Simulation summary

Q: What does r²SCAN give for FeRhO4 in Cmmm?
A: The mean atomic volume is 9.9 Å³/atom.

Q: What does r²SCAN give for BaCoF4 in Cmc21?
A: The mean atomic volume is 14.8 Å³/atom.
In the lab, it shows a volume of 15.11 Å³/atom (296 K, diffraction).

Q: What does r²SCAN give for Mg2AlSbN4 in Pmn21?
A: The mean atomic volume is 12.5 Å³/atom.

Task: estimate the r²SCAN result for AgCuIn2Sn2S8 in Imm2.
Answer: mean atomic volume 21.7 Å³/atom

Q: What does r²SCAN give for Fe14AlGe in Pm-3m?
A: The mean atomic volume is 11.9 Å³/atom.

Q: What does r2SCAN+rVV10 give for CuZnTe2 in I-42d?
A: The mean atomic volume is 26.2 Å³/atom.

Q: What does r²SCAN give for Ti4Co4Ge7 in I4/mmm?
A: The mean atomic volume is 13.7 Å³/atom.

Task: estimate the r²SCAN result for AlGeTe in R-3m.
Answer: mean atomic volume 29.1 Å³/atom

Q: What does r²SCAN give for BaSrO2 in R-3m?
A: The mean atomic volume is 19.2 Å³/atom.

Task: estimate the r²SCAN result for Rb3ScCl6 in Fm-3m.
Answer: mean atomic volume 33.9 Å³/atom
In experiments on it, the volume is 30.52 Å³/atom (293 K, diffraction).

Task: estimate the r²SCAN result for CrVS3 in P-1.
Answer: mean atomic volume 17.3 Å³/atom

Q: What does r2SCAN+U+rVV10 give for Cu2VO5 in P21/c?
A: The mean atomic volume is 12.5 Å³/atom.